DFT results

DFT-r2SCAN predicts that Fe2NaSe4Tl (C2) (remark: doubtful: it relaxed to a cell whose proportions differ from the given one's by over 8%) has a volume of 26 Å³ per atom.
DFT-HSE06 predicts that ordered Cs0.5K0.5NaTe (P4mm) (ε_biax = +2.4% in the (110) plane, all other strains zero) has a calculated band gap of 2.5 eV.
PET-MAD-S 1.6 (machine-learned potential) gives Ba2BiF2SbZn2 (P4mm) (remark: doubtful: the cell is unstable against strain in DFT) a bulk modulus of 39 GPa.
DFT-HSE06 predicts that InTa3 (P4/mmm) (ε_biax = +2.4% in the (100) plane) has a lowest optical phonon at the zone centre (negative if imaginary) of 101.5 cm⁻¹.
PET-OMAD-S (machine-learned potential) predicts that O4ScTa (I-4m2) (ε_[001] = -0.75%, uniaxial) has an energy relative to the unstrained cell of 0.284 meV/atom and a uniaxial stress, positive in tension of -0.922 GPa.
r2SCAN+D3(BJ) gives Mg2N2Zn (I4/mmm) a calculated band gap of 0.7 eV.
DFT (LDA) gives IrMoPtW (Pmmm) a lowest optical phonon at the zone centre (negative if imaginary) of 94.66 cm⁻¹.
DFT-PBEsol predicts that Hf2RhZr3 (R-3m) has an elastic constant C33 of 228.6 GPa, an elastic constant C44 of 51.75 GPa, a Drude plasma energy (mean over directions) of 3.546 eV, a Drude plasma energy (in the basal plane) of 3.237 eV, a Drude plasma energy (along c) of 4.095 eV and a resistivity times mean free path, ρλ (mean over directions) of 13.22 10⁻¹⁶ Ω m².
DFT-PBEsol gives Cu2HfP2 (P-3m1) a density of states within about 0.2 eV of the Fermi level of 0.130 states/eV per atom.
MS-B86bl gives AgAsO4Zn (Cmcm) (remark: doubtful: it includes the strain energy of another functional's geometry) an energy of formation of -0.9 eV per atom.
PET-MAD-S 1.6 (machine-learned potential) gives Pb5SnS5Se (P3m1) (+3.6% biaxial strain in the (0001) plane) (remark: without LO-TO splitting) a top optical phonon of 232 cm⁻¹.
HSE06+D3(BJ) predicts that HfS6SnZr (Cm) (ε_biax = +1% in the (001) plane) has a calculated smallest direct gap of 1.813 eV, an energy relative to the unstrained cell of 2.235 meV/atom and a mean in-plane stress, positive in tension of 1.638 GPa.
Stillinger-Weber (force field) predicts that ordered Cd0.25Hg0.25Zn0.5Se (P-42m) (shear strain of +3% between the [110] and [001] directions) (remark: without LO-TO splitting) has a top optical phonon of 312 cm⁻¹.
PET-MAD-S 1.6 (machine-learned potential) predicts that CaGe3Mg (Pmn2_1) has a volume of 25 Å³ per atom.
DFT-PBEsol predicts that Mn7Pd (Fm-3m) has a lowest optical phonon at the zone centre (negative if imaginary) of 134.8 cm⁻¹.
DFT-PBEsol gives Al2NiRu (Cmmm) a lowest optical phonon at the zone centre (negative if imaginary) of 167.7 cm⁻¹, an electron-phonon coupling constant λ of 0.104 and an electrons' mean free path at 300 K of 30.32 nm.
TM gives ordered Mg0.5Zn0.5GeAs2 (I-4) a volume of 23 Å³ per atom.
DFT-HSE06 predicts that C4HfTaW2 (Cmmm) has a calculated band gap of 0.0 eV.
DFT-PBEsol gives KO6ScZr2 (Imm2) a mean electron mass of 1.56 electron masses.
PET-OMat-S (machine-learned potential) predicts that Pd2ReTi3 (P4/mmm) has a bulk modulus of 164 GPa.
DFT-HSE06 predicts that ordered HgS0.4Se0.4Te0.2 (I-4m2) has an energy of formation of -0.3 eV per atom.
PET-MAD-S 1.6+D3(BJ) (machine-learned potential) gives PSi (C2/m) (+3% strain along the [010] axis, no transverse cell relaxation) a lowest optical phonon at the zone centre (negative if imaginary) of 93.13 cm⁻¹.
AM05 gives Al2BaBi2O7 (R32) (ε_biax = -0.75% in the (0001) plane) a volume of 18 Å³ per atom.
DFT-PBEsol gives PtSr2Zn (R3m) an elastic Debye temperature of 143.4 K.
DFT-r2SCAN gives CaCu2Sn (R-3m) a resistivity at 300 K of 21 μΩ cm.
DFT-PBEsol predicts that Au2GaTi (P6_3/mmc) has a bulk modulus of 150 GPa.
BEEF-vdW predicts that Cd5MgS4Se2 (Pmm2) has a hole mass (harmonic mean over directions) of 0.340 m_e.
When Ag3PS4 (Pmn21) is measured, the volume is 21.32 Å³/atom (diffraction). r2SCAN+D3(BJ) gives Ag3PS4 (Pmn2_1) a volume of 21 Å³ per atom.
DFT-PBEsol predicts that OY (P6_3/mmc) (remark: doubtful) has a mean Fermi velocity of 3.736 10⁵ m/s.
DFT-HSE06 predicts that Cd3Sn (Pm-3m) (remark: doubtful) has a density of states within about 0.2 eV of the Fermi level of 0.428 states/eV per atom and a mean Fermi velocity of 11.23 10⁵ m/s.
As measured, unstrained RuV (Pm-3m) has a volume of 13.37 Å³/atom (diffraction). TM gives B2 RuV (ε_biax = +3% in the (110) plane) a volume of 14 Å³ per atom.
DFT-HSE06 predicts that AgHfPtZn (I-4m2) (lattice parameters set to HfRhPtZn values) has a density of states within about 0.2 eV of the Fermi level of 0.369 states/eV per atom and a mean Fermi velocity of 5.477 10⁵ m/s.